DFT results

| Formula | Symmetry | Functional | R2SCAN gap without the coupling [eV] | expt. |
|---|---|---|---|---|
| Sr$_{2}$ScTaO$_{6}$ | P2$_{1}$/c, No. 14 | r2SCAN | 4.03 | - |
| dipotassium cyanurate | Cmcm, No. 63 | r2SCAN | 4.94 | optical gap = 4.94 eV (UV absorption cut-off edge) |
| C$_{18}$H$_{30}$N$_{4}$O$_{8}$S$_{2}$ | P$\bar{1}$, No. 2 | r2SCAN | 3.37 | - |
| Be$_{3}$(PO$_{4}$)$_{2}$·2H$_{2}$O | C2/c, No. 15 | r2SCAN | 6.69 | - |
| K$_{2}$YInCl$_{6}$ | R3, No. 146 | r2SCAN | 3.88 | - |
| Ca3SnSi2O9 | P21/c | r2SCAN | 4.39 | - |
| FrVOCl$_{4}$ | C2, No. 5 | r2SCAN | 1.45 | - |
| gallium(III) oxide | R$\bar{3}$, No. 148 | r2SCAN | 3.53 | Ga2O3 (C2/m): band gap = 4.8 eV |
| Tl4CaU3O12 | Im-3m | r2SCAN | 1.83 | - |
| Ga2GeBr8 | C2/m | r2SCAN | 2.97 | - |
| Cu$_{5}$ScS$_{4}$ | Immm, No. 71 | r2SCAN | 0.64 | - |
| C$_{14}$H$_{12}$N$_{2}$O$_{4}$ | P$\bar{1}$, No. 2 | r2SCAN | 2.92 | - |
| BaAg2SnF8 | P2/m | r2SCAN | 1.99 | - |
| AgPbInF$_{6}$ | P4$_{2}$nm, No. 102 | r2SCAN | 3.41 | - |
| Ba$_{3}$ScIrO$_{6}$ | R$\bar{3}$c, No. 167 | r2SCAN | 2.53 | - |
| CoHf$_{6}$Br$_{15}$ | Im$\bar{3}$m, No. 229 | r2SCAN | 1.46 | - |
| calcium tantalum oxynitride | I4/mcm, No. 140 | r2SCAN | 1.54 | CaTaO2N (orthorhombic perovskite, Pnma): band gap = 2.47 eV (powder, UV-vis diffuse reflectance) |
| RhSeBr | P2$_{1}$/m, No. 11 | r2SCAN | 0.90 | - |
| Bi$_{2}$GeS$_{4}$ | Pnma, No. 62 | r2SCAN | 1.10 | - |
| FrHS$_{2}$O$_{6}$F$_{2}$ | C2/c, No. 15 | r2SCAN | 6.44 | - |
| Bi(TeO$_{3}$)F | P2$_{1}$/m, No. 11 | r2SCAN | 3.59 | - |
| SrSn(AsO$_{4}$)$_{2}$ | P$\bar{3}$, No. 147 | r2SCAN | 3.45 | - |
| MgSnO3 | Pnma | r2SCAN | 3.04 | MgSnO3 (phase not stated): optical gap = 3.38 eV (film, direct allowed, spray-deposited from 1:1 Mg:Sn solution, annealed at 500 C, Tauc plot) |
| C$_{6}$H$_{6}$NBr | P2$_{1}$/m, No. 11 | r2SCAN | 3.96 | - |
| Cs2MgGeBr6 | Fm-3m | r2SCAN | 2.73 | - |
| Cd(SH)I | Pmn2$_{1}$, No. 31 | r2SCAN | 1.91 | - |
| C$_{12}$H$_{14}$N$_{6}$Ni | P$\bar{1}$, No. 2 | r2SCAN | 3.11 | - |
| Ag$_{3}$Sb$_{3}$O$_{6}$(PO$_{4}$)$_{2}$ | P2$_{1}$/c, No. 14 | r2SCAN | 1.19 | - |
| FrPH2 | Pmmn | r2SCAN | 2.15 | - |
| C10H8B2N4F4 | C2/m | r2SCAN | 1.66 | - |
| Rb$_{2}$MgThTe$_{4}$ | P2/m, No. 10 | r2SCAN | 1.61 | - |
| Cu$_{2}$Ti$_{3}$P$_{6}$TeO$_{24}$ | R3, No. 146 | r2SCAN | 0.68 | - |